SrCaTi2O6 [Fm-3m, cubic] by DFT (PBEsol) => shear modulus (Hill average) 114.7 GPa, Young's modulus (Hill average) 286.0 GPa, Poisson's ratio (Hill average) 0.247, longitudinal speed of sound in a polycrystal 8.628 km/s, transverse speed of sound in a polycrystal 5.004 km/s, elastic Debye temperature 730.8 K
gallium antimonide-I by PET-OMat-S (machine-learned potential) => shear modulus (Hill average) 30.31 GPa, Young's modulus (Hill average) 74.47 GPa, elastic constant C11 74.48 GPa, elastic constant C12 31.29 GPa, elastic constant C44 38.05 GPa, Poisson's ratio (Hill average) 0.228; vs experimental value: shear modulus 34 GPa (polycrystal, 298 K), Young's modulus 76 GPa (cubic, 298 K), C11 88.4 GPa (at 298 K, from ultrasonic wave velocities), C12 40.4 GPa (single crystal, 298 K, adiabatic), C44 42.8 GPa (single crystal, 302 K), Poisson's ratio 0.31 (zincblende)
FeTeSe [Pmn2_1, orthorhombic] by PET-OMat-S (machine-learned potential) => shear modulus (Hill average) 74.69 GPa, Young's modulus (Hill average) 183.9 GPa, highest zone-centre vibration of the computed cell 274.2 cm⁻¹, energy of mixing from FeTe2 and FeSe2 in the Pnnm structure 21.76 meV/atom, Poisson's ratio (Hill average) 0.231, longitudinal speed of sound in a polycrystal 5.275 km/s
W3Pd3SiGe2 [P-6, hexagonal] by PET-OMat-S (machine-learned potential) => shear modulus (Hill average) 71.94 GPa, Young's modulus (Hill average) 191.8 GPa, highest zone-centre vibration of the computed cell 376.9 cm⁻¹